Simulation summary

Q: What does the RPA on formation and cohesion (on PBEsol's orbitals) give for SrPtGe3 (I4mm)?
A: The RPA formation energy is -0.61 eV per atom.

Task: estimate the HSE06 result for cubic SnCsI3.
Answer: calculated minimum direct energy gap 0.49 eV

Task: estimate the PBE result for vacancy-ordered double perovskite WCs2Cl6 (Fm-3m).
Answer: volume 33.2 Å³ per atom
Experiment gives it a volume of 29.87 Å³/atom (293 K, diffraction).

Q: What does r2SCAN+U give for Co2Cs2O5 (C2/m)?
A: The formation energy per atom is -1.13 eV per atom.

Q: What does r2SCAN+rVV10 give for Ag2InTaS4 (I-42m)?
A: The volume is 24.2 Å³ per atom.

Task: estimate the PBE result for Cs6PtTe2 (Fm-3m).
Answer: density 4.58 g cm⁻³, signed distance to the hull of all other phases (positive above) 124 meV atom⁻¹ and atomization energy per atom 2.21 eV per atom

Q: What does r2SCAN give for NiYGe2 (Cmcm)?
A: The net spin moment is 0.00 μ_B/atom.

Q: What does PBE give for HfB (Cmcm)?
A: The density is 12.08 g cm⁻³, the signed distance to the hull of all other phases (positive above) is 44 meV atom⁻¹, the atomization energy per atom is 7.04 eV per atom and the total DOS at the Fermi energy is 0.48 per eV per atom.
Experiment gives HfB (phase not stated) a density of 12.8 g/cm³.

Task: estimate the r2SCAN+U+rVV10 result for FeTlBr3 (Imma).
Answer: net spin moment 0.00 μ_B/atom

Q: What does r2SCAN+U give for Mn5LiO6 (C222)?
A: The maximum on-site magnetic moment is 3.98 Bohr magnetons, the saturation magnetisation μ_0M_s is 0.32 T and the E(lowest non-FM order) − E(FM) is -107 meV per magnetic atom.

Q: What does r2SCAN+U+rVV10 give for PdNiCs2Cl6 (P4/mmm)?
A: The density is 4.38 g cm⁻³.

Q: What does r2SCAN+rVV10 give for SnTl2Pt3 (P63/mmc)?
A: The calculated band-gap energy is 0.00 eV.

Task: estimate the PBE result for Lu4O4SeS (C2/c).
Answer: formation energy per atom -3.06 eV per atom

Task: estimate the PBEsol+DMFT at 600 K, paramagnetic result for Sr4V3O10 (I4/mmm).
Answer: ratio of the DMFT effective mass to the band mass 2.4, DMFT electronic specific heat coefficient per formula unit 61.6 mJ/(mol K²), maximum DMFT instantaneous local moment √⟨m_z²⟩ 1.79 Bohr magnetons, largest PM-state long-lived site magnetic moment along one axis calculated with DMFT 1.0 Bohr magnetons and E_g (DMFT, paramagnetic) 0.0 eV

Q: What does AFQMC on cohesion (with the RPA's size correction) give for Mg3PN (Pm-3m)?
A: The E_coh (AFQMC) is 3.51 eV per atom and the relative correlation contribution to the cohesive energy is 44 %.

Q: What does HSE06 give for ThNa2F6 (P321)?
A: The net spin moment is 0.00 μ_B/atom.

Task: estimate the r2SCAN result for CeCo5P3 (Cmcm).
Answer: volume 12.7 Å³ per atom

Task: estimate the r2SCAN result for GaIrNbLi (F-43m).
Answer: net spin moment 0.00 μ_B/atom

Q: What does r2SCAN+rVV10 give for C2NS2Cl3 (P21/m)?
A: The calculated minimum direct energy gap is 1.15 eV.

Q: What does r2SCAN give for Ca3MgSn2 (I-42d)?
A: The net spin moment is 0.00 μ_B/atom.

Task: estimate the r2SCAN result for Cu2RbF6 (I41/amd) (bands: r2scan).
Answer: energy width W of the d bands nearest the Fermi level 1.70 eV, largest hopping integral in the frontier d bands 0.270 eV and variation in orbital energy among the frontier d orbitals 0.09 eV

Task: estimate the PBE+U result for Mn2Mg5O8 (Immm).
Answer: net spin moment 0.00 μ_B/atom

Task: estimate the r2SCAN result for tetragonal Na3PS4 (P-421c).
Answer: volume 21.3 Å³ per atom
When it is measured, the volume is 21.44 Å³/atom (300 K, diffraction).

Q: What does r2SCAN give for Na3Cu7S7 (R3m)?
A: The net spin moment is 0.00 μ_B/atom.

Task: estimate the PBE result for ScNi2Zn2Ge (P6/mmm).
Answer: net spin moment 0.00 μ_B/atom

Task: estimate the HSE06 result for AuTlI2 (C2/m).
Answer: volume 48.1 Å³ per atom

Task: estimate the r2SCAN+rVV10 result for MnBi2Te4 (R-3m).
Answer: formation energy per atom -0.34 eV per atom

Task: estimate the r2SCAN result for AlLuCaO4 (Pc).
Answer: density 6.56 g cm⁻³ and atomization energy per atom 6.52 eV per atom

Q: What does r2SCAN give for Ir4SrKSi4 (P4/mmm)?
A: The volume is 18.9 Å³ per atom.

Task: estimate the r2SCAN result for ZrZnF6 (R-3).
Answer: formation energy per atom -3.48 eV per atom

Q: What does HSE06 give for AlB3O6 (P63mc)?
A: The calculated band-gap energy is 9.18 eV.

Q: What does HSE06 give for Ag4RbCl5 (I-4)?
A: The net spin moment is 0.00 μ_B/atom.